DFT results

Within PET-OMAD-S+D3(BJ) (machine-learned potential), ordered Mg<sub>0.125</sub>Zn<sub>0.875</sub>O in Cm is found to have a V/N of 11.6 Å^3/atom.
Within PET-OMat-S (machine-learned potential), KAgGe<sub>2</sub>H<sub>6</sub> in Pm is found to have a V/N of 18.8 Å^3/atom.
Zn<sub>2</sub>SiSe<sub>4</sub> in Fd-3m (lattice parameters set to Ni<sub>2</sub>SiSe<sub>4</sub> values) was studied in PET-OMat-S (machine-learned potential), where its compression modulus equals 105 GPa.
Within r²SCAN, lanthanum yttriate in R-3 (at a pressure of 6 GPa) is found to have a V/N of 15.3 Å^3/atom.
Within rev-vdW-DF2+U+SOC, CaCr<sub>2</sub>S<sub>4</sub> in P2/m (FM configuration) is found to have a calculated band-gap energy of 0.97 eV.
Within HSE06, Mg<sub>2</sub>Ge<sub>2</sub>NSb<sub>3</sub> in C2 is found to have a mass per unit volume of 4.852 g/cm³, a mean nearest-neighbor separation of 2.234 Å, an a-axis length of 11.96 Å, a lattice parameter b of 6.153 Å, a c lattice constant of 5.915 Å and an interaxial angle β in the conventional cell of 115.7 degrees.
Within GGA-PBEsol, Ti<sub>5</sub>Ga in Cmmm is found to have a V/N of 16.0 Å^3/atom.
Ca2CoO2Cl2 in I4/mmm was studied in PBEsol+DMFT, where its maximum dynamically screened moment of a d shell in the paramagnetic state equals 2.814 Bohr magnetons and its largest unscreened (instantaneous) d-shell local moment equals 2.850 Bohr magnetons.
Ti<sub>4</sub>IrZn<sub>3</sub> in Pmmm was studied in GGA-PBEsol, where its V/N equals 14.7 Å^3/atom.
Within r²SCAN, CsHI<sub>2</sub> in I4/mcm (-1.5% strain applied along the [100] axis) is found to have a calculated minimum vertical band gap of 4.261 eV.
SrAu<sub>3</sub>Ni<sub>2</sub> in P6/mmm was studied in GGA-PBEsol, where its elastic modulus C<sub>13</sub> equals 95.64 GPa, its elastic modulus C<sub>33</sub> equals 213.7 GPa, its elastic modulus C<sub>44</sub> equals 61.13 GPa, its maximum atom-resolved spin moment equals 0.120 Bohr magnetons, its Poisson's ratio (Voigt–Reuss–Hill average) equals 0.317 and its v<sub>L</sub> (polycrystal) equals 3.975 km s⁻¹.
Sr<sub>2</sub>TeSe<sub>2</sub> in I4/mmm (at a pressure of 2 GPa) was studied in r²SCAN, where its directionally averaged hole effective mass (harmonic mean) equals 0.543 mₑ.
SrPdP<sub>2</sub>O<sub>6</sub> in R3 was studied in GGA-PBEsol, where its lowest ω<sub>opt</sub>(Γ) (< 0 if imaginary) equals 46.02 cm^-1.
RuAgF6 in P-31c (at 5 GPa) was studied in GGA-PBEsol, where its directionally averaged hole effective mass (harmonic mean) equals 3.898 mₑ and its maximum atom-resolved spin moment equals 1.595 Bohr magnetons.
Within r²SCAN, MgIr<sub>2</sub>Sn<sub>2</sub> in P4/nmm is found to have a calculated band-gap energy of 0.00 eV.
Cs4AsI in Imma was studied in r²SCAN, where its V/N equals 58.7 Å^3/atom.
BaAu5 in P6/mmm was studied in mBEEF (remark: doubtful), where its DOS within ~0.2 eV of E<sub>F</sub> equals 0.403 states/eV per atom.
Within r²SCAN, dimanganese nitride in Pnnm ((001) in-plane biaxial strain of +2%) is found to have a magnetization M of 1.71 μ_B/atom.
Within MACE-MPA-0 (machine-learned potential), defect chalcopyrite manganese selenogallate (+0.5% strain applied along the [001] axis) is found to have a V/N of 25.8 Å^3/atom. In experiments on unstrained MnGa2Se4 (I-4), the volume is 24.76 Å³/atom (diffraction).
K2In2S3Te in C2 was studied in GGA-PBEsol, where its avg. NN distance at the K site (4 neighbors) equals 3.211 Å.
A sheet of USbAsO6 (+3% biaxial strain in its plane) was studied in HSE06 (remark: doubtful), where its IP equals 7.04 eV.
Within PBE0, HfTiO4 in P-4m2 is found to have a calculated band-gap energy of 4.66 eV. In experiments on HfTiO4 (orthorhombic, Pbcn), the optical gap is 3.42 eV (film, as deposited, indirect allowed transition, XPS Hf:Ti 0.48:0.52, optical absorption).
Within M08-HX, AuBSe<sub>2</sub> in I-42d is found to have a calculated band-gap energy of 4.49 eV.
Within r²SCAN, Ti<sub>3</sub>Nb<sub>2</sub>V<sub>2</sub>N<sub>7</sub> in R3m (at a pressure of 20 GPa) is found to have a DOS within ~0.4 eV of E<sub>F</sub> of 0.525 states/eV per atom.